First-principles data

SevenNet-l3i5 (machine-learned potential) predicts that IrGaO4 (I41md) has a V/N of 10.7 Å³/atom.

hybrid DFT (HSE06) predicts that BaTlS6I (No. 187) has a V/N of 33.6 Å³/atom.

PET-OMat-S (machine-learned potential) gives ScNbCo4 (No. 216) (biaxial ε∥ = -1%, (110) plane) a V/N of 12.8 Å³/atom.

DFT (PBEsol) predicts that PbSiCSn (P3m1) has a V/N of 21.6 Å³/atom.

DFT-LDA predicts that TaMo6 (No. 166) (biaxial ε∥ = +2%, (0001) plane) has a V/N of 15.7 Å³/atom.

HSE12s predicts that Au3AsTe4 (No. 121) has a V/N of 30.5 Å³/atom.

When unstrained Ag (P63/mmc) is measured, the volume is 17.81 Å³/atom (diffraction). PET-OMat-S (machine-learned potential) gives 2H-Ag (biaxial ε∥ = -1%, (11-20) plane) a V/N of 17.7 Å³/atom.

r2SCAN+rVV10 predicts that ZnReO3 (No. 148) has a V/N of 10.2 Å³/atom.

DFT (r2SCAN) predicts that ZrHfGe2O8 (Immm) (at 5 GPa) has a V/N of 10.8 Å³/atom.

DFT-LDA gives Ca3SnTe4 (No. 121) a V/N of 41.9 Å³/atom.

DFT-LDA gives Mg2Cd3S3Se2 (No. 160) a V/N of 24.9 Å³/atom.

optPBE-vdW gives ScAu2Si2 (I4/mmm) a V/N of 18.2 Å³/atom.

PET-OMat-S (machine-learned potential) gives CaP (No. 12) a V/N of 22.7 Å³/atom.

MEAM (force field) predicts that V2Ni (No. 69) (biaxial ε∥ = -1%, (010) plane) (remark: doubtful: it relaxed to a cell whose proportions differ from the given one's by over 8%) has a V/N of 12.6 Å³/atom.

DFT-LDA predicts that Sn2In2Te5 (No. 8) has a V/N of 30.4 Å³/atom.

r2SCAN+D3(BJ) gives Hf2PtS5Se (P3m1) (-1% uniaxial strain along [1-100]) a V/N of 21.4 Å³/atom.

DFT (PBEsol) gives SrPdAgGe2 (F222) a V/N of 20.0 Å³/atom.

MACE-MPA-0 (machine-learned potential) predicts that ZnB2GeO6 (R-3) has a V/N of 9.1 Å³/atom.

DFT (PBEsol) predicts that BaMg (No. 221) has a V/N of 39.2 Å³/atom.

DFT (r2SCAN) predicts that Cs2PbZn2Te4 (No. 12) has a V/N of 37.1 Å³/atom.

HISS predicts that Sn2Pb9Si (No. 156) has a V/N of 37.7 Å³/atom.

DFT (r2SCAN) predicts that TaVSn (Imma) has a V/N of 17.4 Å³/atom.

DFT (r2SCAN) predicts that ordered AlP0.25Sb0.75 (No. 115) has a V/N of 27.0 Å³/atom.

PET-OMAD-S (machine-learned potential) gives Co4Al5Si3 (No. 215) a V/N of 13.8 Å³/atom.

OFR2 predicts that Ti2Rh4SiGe (No. 65) has a V/N of 13.7 Å³/atom.

r2SCAN+SOC gives Rb2LiIrI6 (P-3m1) a V/N of 39.4 Å³/atom.

hybrid DFT (HSE06) gives SrLa2TiO6 (No. 12) a V/N of 14.5 Å³/atom.

DFT (r2SCAN) gives ordered Ga0.75Al0.25P (No. 25) a V/N of 20.3 Å³/atom.

In experiments on LiAsSe2 (Cc), the volume is 21.74 Å³/atom (100 K, diffraction). DFT (PBEsol) gives LiAsSe2 (R3m) a V/N of 20.6 Å³/atom.

r2SCAN+D3(BJ) gives CaZnO2 (No. 152) a V/N of 13.6 Å³/atom.

When unstrained Ti6O (P-31m) is measured, the volume is 15.43 Å³/atom (diffraction). GFN1-xTB (tight binding) gives Ti6O (No. 162) (ε_[0001] = +3.6%, uniaxial) a V/N of 16.0 Å³/atom.

mBEEF predicts that RbLiSe (No. 129) has a V/N of 26.6 Å³/atom.